monoclinic Li2CO3
functional: r2SCAN
calculated widest gap near the Fermi level: 5.728 eV
calculated gap between filled and empty levels: 5.728 eV
lab value: optical gap 7.5 eV (roughly, between 7.1 and 7.6 eV by the onset's assumed shape, at 295 K, by reflection electron energy loss spectroscopy)

Ir2MoWO10 (Cm, no. 8)
functional: PET-MAD-S 1.6 (machine-learned potential)
highest zone-centre vibration of the computed cell: 921.9 cm⁻¹
energy of mixing from IrMoO5 and IrWO5 in the Amm2 structure: -0.622 meV/atom